DFT results

r2SCAN with independent particles and HSE06's gap, at long wavelengths run on ordered Sr0.5Ca0.5SiN2 (I-4, tetragonal), gap: HSE06, wavelength: 589, thickness: 500 finished: long-wave refractive index by independent particles = 2.09, long-wave birefringence by independent particles = 0.042
DFT-HSE06 run on K1 Mo1 O6 V1 (P-1, triclinic) finished: calculated band gap = 4.01 eV
DFT-r2SCAN run on Ga5 Pt3 Si1 (P3m1, trigonal) finished: share of sunlight that a flat surface absorbs = 25 %, plasmonic quality −ε1/ε2 at 532 nm = 0.92, reflectance at 532 nm = 59 %, transmittance of daylight through a film 10 nm thick = 51 %, contrast of the reflectance between polarisations at 532 nm = 5 points
r2SCAN+rVV10 run on In1 Mg1 N1 (P-3m1, trigonal) finished: density = 5.10 g/cm³, energy above competing phases = 143 meV/atom, cohesive energy = 3.51 eV/atom, states at Fermi level = 0.16 per eV per atom
GW (G0W0@r2SCAN) run on InAl3As4 (P-43m) finished: calculated band gap = 2.43 eV
DFT-HSE06 run on Cd1 Li2 Si1 Te4 (P-42m, tetragonal) finished: calculated band gap = 1.28 eV
DFT-PBEsol run on C1 Hg1 Sc2 (R-3m, rhombohedral) finished: net magnetic moment = 0.05 μB/atom
DFT-r2SCAN run on Al1 P2 Rb1 Zn1 (I-4m2, tetragonal) finished: net magnetic moment = 0.00 μB/atom
DFT-r2SCAN run on LiBi2O5 (C2/c) finished: least plasma energy over polarisations = 1.72 eV, share of sunlight that a flat surface absorbs = 77 %, plasmonic quality −ε1/ε2 at 633 nm = 0.00, reflectance at 633 nm = 9 %, transmittance of daylight through a film 10 nm thick = 88 %, contrast of the reflectance between polarisations at 633 nm = 4 points
r2SCAN+rVV10 run on Ba1 H1 Rh1 (P4/mmm, tetragonal) finished: formation energy = -0.36 eV/atom
DFT-r2SCAN run on Na2BrO(ClO2) (Pm) finished: formation energy = -0.75 eV/atom
r2SCAN+D4 run on Bi1 Nb1 O4 (C2/c, monoclinic) finished: net magnetic moment = 0.00 μB/atom
r2SCAN's bands fitted to HSE06's (without spin-orbit coupling) run on sulvanite-type Cu3TaSe4, temperature: 300, bands: hse06, doping: 19 finished: band gap of the bands used, in HSE06, negative for an overlap = 2.53 eV
DFT-r2SCAN run on B4 Ir4 Rh1 Sr2 (Fmmm, orthorhombic) finished: volume = 14.5 Å³/atom
r2SCAN+rVV10 run on O5 V2 (C2, monoclinic) finished: density = 3.76 g/cm³, energy above competing phases = 51 meV/atom, cohesive energy = 5.90 eV/atom; vs observed: O5 V2 (Pmmn): density = 3.36 g/cm³ (293 K), cohesive energy = 5.56 eV per atom
r2SCAN+rVV10 run on Ge1 I3 Rb1 (R3c, rhombohedral) finished: formation energy = -0.86 eV/atom
DFT-r2SCAN run on Li2Mg3As3 (I-4m2) finished: net magnetic moment = 0.00 μB/atom
DFT-r2SCAN run on Fe1 Se2 Zr6 (P-62m, hexagonal) finished: density = 7.21 g/cm³, energy above competing phases = 42 meV/atom, cohesive energy = 5.57 eV/atom, states at Fermi level = 0.84 per eV per atom
r2SCAN, of the electrons alone, at long wavelengths run on Ca2MgGaN3 (Cm) finished: refractive index = 2.380, birefringence = 0.216
DFT-PBE run on Pt1 Sb1 Th1 (P4/nmm, tetragonal) finished: net magnetic moment = 0.00 μB/atom
Boltzmann equation in PET-MAD, on a structure that the potential relaxed and DFT didn't run on In2 Se3 (C2/m, monoclinic), temperature: 300 finished: share of the lattice thermal conductivity that is tunnelling between modes at 300 K by the Boltzmann equation in a learned potential = 12 %, share of the heat-carrying phonons' scattering that is by four-phonon collisions at 300 K by the Boltzmann equation in a learned potential = 12 %, free path beyond which half of the heat is carried at 300 K by the Boltzmann equation in a learned potential = 8.5 nm
DFT-r2SCAN run on F2 La2 O4 Th1 (P-3m1, trigonal) finished: volume = 15.5 Å³/atom
DFT (LDA) run on O3 Sn2 (Pmn2_1, orthorhombic) finished: formation energy = -1.75 eV/atom
r2SCAN+rVV10 run on Al1 Li1 Te2 (Ibam, orthorhombic) finished: net magnetic moment = 0.00 μB/atom
r2SCAN, of the electrons alone, at long wavelengths run on Au1 K1 S1 (Cmcm, orthorhombic) finished: birefringence = 0.531, refractive index = 2.132
DFT-HSE06 run on Au1 Na1 Se1 (Pnma, orthorhombic) finished: calculated least direct gap = 2.09 eV
DFT-HSE06 run on As1 Hg1 P1 Th1 (P3m1, trigonal) finished: calculated least direct gap = 1.54 eV, density = 8.21 g/cm³, energy above competing phases = 200 meV/atom
DFT-HSE06 run on TlNbO3 (Fd-3m) finished: calculated least direct gap = 2.02 eV
r2SCAN+rVV10 run on C4 N4 Ni1 Pb1 (P2/c, monoclinic) finished: lowest optical vibration at Γ = 26 cm⁻¹, highest vibration at Γ, with the longitudinal shift = 2217 cm⁻¹
DFT-r2SCAN run on wurtz-stannite Li2CdGeO4 (remark: without LO-TO splitting) finished: highest zone-center phonon frequency = 773 cm-1
DFT-HSE06 run on rock-salt LaP finished: calculated band gap = 0.13 eV
r2SCAN+rVV10 run on Cs2MgH4 (Pnma) finished: volume = 22.5 Å³/atom; vs observed: volume = 23.59 Å³/atom (diffraction)